Simulation summary

| formula | symmetry | case | theory | remark | result | experiment |
|---|---|---|---|---|---|---|
| wurtzite boron phosphide | - | under biaxial strain of -1% in the (0001) plane | PBE | - | volume 11.5 Å³ per atom | unstrained BP (F-43m): volume 11.77 Å³/atom (diffraction) |
| rock salt sodium bromide | Fm-3m | pressurized to 2 GPa | r²SCAN | - | electron effective mass 0.31 electron masses | - |
| hexagonal diamond Si | P63/mmc | - | RPBE | - | volume 20.7 Å³ per atom | Si (Fd-3m): volume 20.02 Å³/atom (298 K, diffraction) |
| BeZnSe<sub>2</sub> | R3m | - | r²SCAN | doubtful | electron effective mass 0.36 electron masses | - |